{"compound": "barium gadolinium tantalum oxide Ba₂GdTaO₆", "space_group": "Fm-3m", "method": "PBEsol", "net magnetic moment μ [Bohr magnetons per atom]": 0.70}
{"compound": "zinc blende AlAs", "space_group": "F-43m", "method": "PBEsol+D4", "remark": "without LO-TO splitting", "maximum zone-center phonon frequency (no LO-TO splitting) [cm^-1]": 360, "lab value": "highest zone-centre phonon 363 cm⁻¹ (zinc blende, Raman)"}